| crystal | space group | case | method | remark | result | observed |
|---|---|---|---|---|---|---|
| 6H-SiC | P63mc | +0.5% biaxial strain in the (10-10) plane | r2SCAN | without LO-TO splitting | highest zone-center phonon 944 cm⁻¹ | unstrained SiC (3C (zinc blende), F-43m): highest zone-centre phonon = 797.5 cm⁻¹ (292 K, FTIR reflectance) |
| YLuSbTe | C2/m | - | HISS | - | density of states within about 0.4 eV of the Fermi level 0.337 states/eV per atom; energy of mixing from Y2SbTe and Lu2SbTe in the R-3m structure -0.665 meV/atom | - |